{"compound": "HfSi3C4", "space_group": "Amm2", "system": "Amm2 order", "method": "PBEsol", "average volume per atom [Å3/atom]": 11.7}
{"compound": "AlRuNi₂C", "space_group": "P4/mmm, #123", "method": "r2SCAN", "density of electronic states g(E) within roughly 0.2 eV on either side of the Fermi level [states/eV per atom]": 0.469, "Voigt–Reuss–Hill shear modulus [GPa]": 101.5, "E_VRH [GPa]": 266.4, "elastic tensor component C11 [GPa]": 377.3, "elastic tensor component C12 [GPa]": 171.1, "elastic tensor component C13 [GPa]": 130.6}
{"compound": "Nb3WAl2B2", "space_group": "P3m1", "method": "HSE06", "calculated Eg [eV]": 0.00}
{"compound": "Kr", "space_group": "P6₃/mmc, #194", "system": "[1-100] axis strained uniaxially by -1%", "method": "SevenNet-0+D3(BJ) (machine-learned potential)", "remark": "without LO-TO splitting", "ω_max(Γ) [1/cm]": 45}
{"compound": "AgAu₂InSn₂", "space_group": "P-4m2, #115", "method": "HSE06", "density of electronic states g(E) within roughly 0.2 eV on either side of the Fermi level [states/eV per atom]": 0.265}
{"compound": "ZrTiTe₄", "space_group": "P2/m, #10", "system": "+2.4% equibiaxial strain in (100)", "method": "r2SCAN+D3(BJ)", "length of lattice vector a [Å]": 6.507, "b-axis length [Å]": 3.980, "c-axis length [Å]": 6.899, "theoretical density [g/cm^3]": 6.036, "avg. NN distance rNN [Å]": 2.823, "minimum distance from Zr to its nearest neighbors [Å]": 2.895, "experiment": "ZrTiTe4 (P2/m): c = 6.55 Å (X-ray diffraction, on the paper's own axes)"}
{"compound": "Cd₂Pt₆Si", "space_group": "C2/m, #12", "method": "PBEsol", "formation enthalpy [eV per atom]": -0.35}
{"compound": "SrCaAu2Pb2", "space_group": "P-3m1", "method": "LDA", "remark": "doubtful: it includes the strain energy of another functional's geometry", "formation enthalpy [eV per atom]": -0.62}
{"compound": "Sr₂CoH₅", "space_group": "I4mm, #107", "method": "MACE-MPA-0 (machine-learned potential)", "remark": "without LO-TO splitting", "ω_max(Γ) [1/cm]": 1558}
{"compound": "rhombohedral BiAlO₃", "space_group": "R3c, #161", "method": "DSH", "calculated min. direct gap [eV]": 4.983}
{"compound": "LaAu₂InO₄", "space_group": "C2/m, #12", "method": "DSH", "calculated Eg [eV]": 2.93}
{"compound": "ErZrCo₂", "space_group": "P4/mmm, #123", "method": "HSE06", "calculated Eg [eV]": 0.00}
{"compound": "C₄H₄N₈", "space_group": "P2₁/c, #14", "system": "at a pressure of 0.5 GPa", "method": "r2SCAN+D3(BJ)", "calculated Eg [eV]": 2.47}
{"compound": "Mo₃VS₈", "space_group": "P-6m2, #187", "system": "-1.5% equibiaxial strain in (0001)", "method": "rev-vdW-DF2", "length of lattice vector a [Å]": 3.119, "c-axis length [Å]": 24.55, "theoretical density [g/cm^3]": 4.779, "avg. NN distance rNN [Å]": 2.384, "minimum distance from S to its nearest neighbors [Å]": 2.339, "longest S–X distance (X = first-shell neighbor) [Å]": 2.399}
{"compound": "Hg₂GeSiP₄", "space_group": "I-4, #82", "method": "PET-OMat-S (machine-learned potential)", "formation enthalpy [eV per atom]": -0.02}
{"compound": "VFeGa", "space_group": "I4mm, #107", "method": "PBEsol", "elastic tensor component C13 [GPa]": 174.3, "elastic tensor component C33 [GPa]": 232.5, "elastic tensor component C44 [GPa]": 115.3, "polycrystalline Poisson's ratio ν (Hill average)": 0.304, "polycrystalline longitudinal sound velocity [km/s]": 6.328, "transverse sound velocity vt of the polycrystalline aggregate [km/s]": 3.355}